Simulation summary

Formula  Space group  System  measured  Theory  Mean atomic volume [Å³/atom]
ZrIn2Al intermetallic  I-4m2, No. 119  -  -  AM05  20
indium tantalate  C2/m, No. 12  +1.5% uniaxial strain along [010]  unstrained InTaO4 (P2/c): volume 11.98 Å³/atom (diffraction)  DFT-LDA  14
HgGaSSe  R3m, No. 160  -  -  HSE06+D3(BJ)  23
MoRuAl  I4mm  -  -  PET-MAD-S 1.6 (machine-learned potential)  14
La3Zn2Ga intermetallic  P4/mmm, No. 123  -  -  HSE06 hybrid DFT  27
V2MoRe intermetallic  F-43m, No. 216  -  -  HSE03  14
Sc4La3GaO12  P-1  -  -  r2SCAN meta-GGA  14
lithium zirconium ruthenium phosphide (LiZrRuP)  F-43m, No. 216  -  -  DFT (PBEsol)  14
magnesium peroxide  Immm, No. 71  -  -  MS2  10
Sr3Cu2O5  Immm  -  -  DFT (PBEsol)  14
GeH3Cl  Cmc21  at 6 GPa  -  r²SCAN+D3(BJ)  12
NdPt2  Fd-3m  -  volume 18.98 Å³/atom (diffraction)  MACE-MPA-0 (machine-learned potential)  20